Task: estimate the LDA result for C2N2 (Pbca) (at 4 GPa).
Answer: theoretical band gap 4.0 eV

Q: What does PET-OMat-S (machine-learned potential) give for Ca2PdAu (Fm-3m)?
A: The lowest optical phonon at the zone centre (negative if imaginary) is 48.37 cm⁻¹.

Task: estimate the WC result for CoGaF6 (#148).
Answer: density of states within about 0.2 eV of the Fermi level 0.794 states/eV per atom, spin polarisation near the Fermi level -100 % and largest spin moment on one atom 3.082 μB

Task: estimate the r2SCAN result for potassium nitrate (#160).
Answer: electron effective mass 2.73 electron masses

Q: What does HISS give for La2AgIn3 (P3m1) (at 6 GPa)?
A: The volume is 26 Å³ per atom.

Q: What does G0W0+BSE give for C2Cl4S2 (#14) (at 6 GPa)?
A: The binding energy of the lowest direct exciton is 1.067 eV and the refractive index at 589 nm with excitons is 2.159.

Q: What does r2SCAN give for Mn2CoGa (#99) (on the lattice of Mn2CoAl) (remark: doubtful: a reported test of magnetic order or of stability may not show what is said of it)?
A: The magnetic moment is 2.0 μB per atom.
In experiments on unstrained Mn2CoGa (F-43m), the saturation moment per atom is 0.5125 μB (polycrystal, 5 K, SQUID VSM magnetisation).

Task: estimate the optB88-vdW result for silver (#225) (+3% biaxial strain in the (111) plane, other dimensions held).
Answer: resistivity times mean free path, ρλ (in the basal plane) 9.041 10⁻¹⁶ Ω m², resistivity times mean free path, ρλ (along c) 8.854 10⁻¹⁶ Ω m², energy relative to the unstrained cell 19.90 meV/atom and mean in-plane stress, positive in tension 5.754 GPa

Task: estimate the PBEsol result for LiSc2AuO2Te2 (#115).
Answer: volume 17 Å³ per atom

Task: estimate the LDA (VWN) result for Cd3ZnSeTe3 (#160).
Answer: theoretical smallest direct gap 0.162 eV

Q: What does r2SCAN give for PbGe13 (I-4m2) (remark: without LO-TO splitting)?
A: The highest zone-center phonon is 286 cm⁻¹.

Q: What does PET-OMat-S (machine-learned potential) give for Al5InAs6 (#162)?
A: The lowest optical phonon at the zone centre (negative if imaginary) is 49.70 cm⁻¹.